Simulation summary

Within PBEsol, RbYTe2 (space group P63/mmc) is found to have a mean atomic volume of 35.9 A^3/atom.
Within PBE, RuCo3Si8 (space group R-3m) (+2.4% uniaxial strain along [1-100]) is found to have a mean atomic volume of 13.5 A^3/atom.
Measurements on unstrained WP (Pnma) find a volume of 14.39 Å³/atom (diffraction). Within SevenNet-l3i5 (machine-learned potential), hexagonal tungsten phosphide (WP) (space group P-6m2) (-2% [11-20] uniaxial strain) is found to have a mean atomic volume of 14.3 A^3/atom.
trigonal KTlSnF6 (space group P3m1) was studied in PBE, where its mean atomic volume equals 17.6 A^3/atom.